LuSc3Zn2In2 (space group I4mm); hybrid DFT (HSE06); volume per atom 21 Å³/atom
rhombohedral Ru-Co-Al compound Ru₂CoAl₄ (space group R3̄m, No. 166), ε_[112̄0] = -1%, uniaxial; DFT (PBEsol); electronic density of states near the Fermi level (within about 0.2 eV) 0.508 states/eV per atom; energy difference ΔE with respect to the unstrained lattice 0.878 meV/atom; uniaxial tensile stress (negative in compression) -1.952 GPa
trigonal titanium zirconium tantalum sulfide (TiZrTaS₆) (space group P3m1, No. 156); rVV10 (remark: without LO-TO splitting); highest Γ-point phonon frequency 362 1/cm
monoclinic magnesium cadmium zinc sulfide (MgCdZnS₃) (space group Cm, No. 8); DFT (LDA); me* 0.17 m_e
orthorhombic Pt-Pd compound PtPd (space group Pmmn, No. 59); HISS; volume per atom 15 Å³/atom
tetragonal lanthanum scandium phosphide (LaScP₂) (space group P4/mmm, No. 123); hybrid DFT (HSE06); lowest ω_opt(Γ) (< 0 if imaginary) -31.91 1/cm
tetragonal lanthanum iron manganese silicide (LaFeMnSi₂) (space group I4̄m2, No. 119); DFT (r2SCAN) (remark: doubtful); calculated band gap Eg 0.0 eV
InAl2NAs2 (space group P3m1); PET-OMAD-S (machine-learned potential); bulk modulus 79 GPa
hexagonal rhenium aluminum boride (ReAlB₄) (space group P6/mmm, No. 191); HSE12s (remark: without LO-TO splitting); highest Γ-point phonon frequency 924 1/cm
monoclinic indium aluminum nitride (In₂AlN₃) (space group Pm, No. 6); hybrid DFT (HSE06); largest normal-mode wavenumber at the simulation cell's Brillouin-zone center 703.6 1/cm
La2Co3Ge (space group R-3m), on the lattice of La2Rh3Ge; hybrid DFT (HSE06); calculated band gap Eg 0.0 eV
orthorhombic indium hafnium oxide (In₂HfO₅) (space group Cmcm, No. 63); DFT (PBEsol); me* 0.32 m_e
zinc-blende ZnTe, +4.5% shear deformation between [001] and [110]; DFT (r2SCAN) (remark: without LO-TO splitting); highest Γ-point phonon frequency 180 1/cm; vs expt.: unstrained ZnTe (zinc blende, F-43m): highest zone-centre phonon = 177 cm⁻¹ (single crystal, 300 K, off-resonance Raman)
trigonal GeSn₂C₃ (space group P3m1, No. 156); r2SCAN-L; volume per atom 15 Å³/atom
tetragonal Au-Cu-In compound AuCu₅In₂ (space group I4/mmm, No. 139); hybrid DFT (HSE06) (remark: doubtful: it includes the strain energy of another functional's geometry); heat of formation -0.1 eV/atom
hexagonal zirconium platinum silicide (Zr₆PtSi₂) (space group P6̄2m, No. 189); DFT (PBEsol); electronic density of states near the Fermi level (within about 0.2 eV) 0.997 states/eV per atom; Voigt–Reuss–Hill shear modulus 61.29 GPa; Young's modulus (Voigt–Reuss–Hill average) 159.8 GPa; elastic tensor component C11 220.2 GPa; elastic tensor component C12 90.77 GPa; elastic tensor component C13 106.0 GPa
orthorhombic rubidium lithium bismuth antimonide (Rb₄Li₂BiSb) (space group Amm2, No. 38), +3% strain along the [001] axis, no transverse cell relaxation; DFT (PBEsol); lowest ω_opt(Γ) (< 0 if imaginary) 41.45 1/cm
monoclinic Au₂Ga₂GeO₆ (space group C2/m, No. 12), at a pressure of 9 GPa; rSCAN; calculated band gap Eg 0.7 eV
tetragonal Ba₂NbS₂Se₂ (space group I4/mmm, No. 139); rMS-RPBEl; heat of formation -1.6 eV/atom
orthorhombic Zr-Ti-Ni compound ZrTiNi₆ (space group Cmmm, No. 65); r2SCAN+rVV10; volume per atom 12 Å³/atom
cubic gold silicide (Au₇Si) (space group Fm3̄m, No. 225); WC; electronic density of states near the Fermi level (within about 0.2 eV) 0.293 states/eV per atom
tetragonal Y-Ag-Cu compound YAgCu (space group I4mm, No. 107); r2SCAN+SOC; electronic density of states near the Fermi level (within about 0.2 eV) 0.390 states/eV per atom; mean magnitude of the group velocity on the Fermi surface 5.945 10⁵ m/s
tetragonal gallium aluminum nitride (GaAl₂N₃) (space group I4̄m2, No. 119), at a pressure of 1.5 GPa; RS-DDH; calculated minimum vertical band gap 5.003 eV; vs expt.: GaAl2N3 (alloy, P63mc): band gap = 4.87 eV (film, optical transmittance and reflectance)
tetragonal Fe-Ni compound FeNi₄ (space group I4/m, No. 87); PBEsol+SOC; electronic density of states near the Fermi level (within about 0.2 eV) 1.259 states/eV per atom; maximum site-projected spin moment 2.691 Bohr magnetons; magnitude of the largest atomic orbital magnetic moment 0.051 Bohr magnetons
rhombohedral hafnium zirconium carbide (HfZr₂C₂) (space group R3̄m, No. 166), at the lattice parameters of HfTi₂C₂; rVV10; electronic density of states near the Fermi level (within about 0.2 eV) 0.365 states/eV per atom
yavapaiite-type SrGeP₂O₈ (space group C2/m, No. 12), +1% strain along the [010] axis, no transverse cell relaxation; DFT (PBEsol); lowest ω_opt(Γ) (< 0 if imaginary) 35.93 1/cm; average high-frequency dielectric constant 3.016; mean long-wavelength refractive index 1.737
ZrAgNi4 (space group F-43m); vdW-DF-C09; electronic density of states near the Fermi level (within about 0.2 eV) 0.667 states/eV per atom
wurtzite-derived Mg₂SbN₃; DFT (r2SCAN) (remark: without LO-TO splitting); highest Γ-point phonon frequency 747 1/cm
tetragonal Ti-Ru-Al compound Ti₃RuAl₂ (space group P4/mmm, No. 123); DFT (PBEsol); volume per atom 15 Å³/atom
orthorhombic SnGe₄Si (space group Imm2, No. 44); DFT (LDA); Debye temperature from elastic constants 357.1 K
KInSe (space group Cmcm); PET-MAD-S 1.6 (machine-learned potential); Voigt–Reuss–Hill shear modulus 14.95 GPa; Young's modulus (Voigt–Reuss–Hill average) 37.85 GPa; Hill-averaged Poisson ratio 0.265; vL (polycrystal) 3.382 km s⁻¹; transverse elastic wave velocity in the polycrystal 1.911 km s⁻¹; Debye temperature from elastic constants 200.4 K
CsAuSe3 (space group C2/c); DFT (PBEsol); volume per atom 30 Å³/atom; vs expt.: volume = 31.67 Å³/atom (diffraction)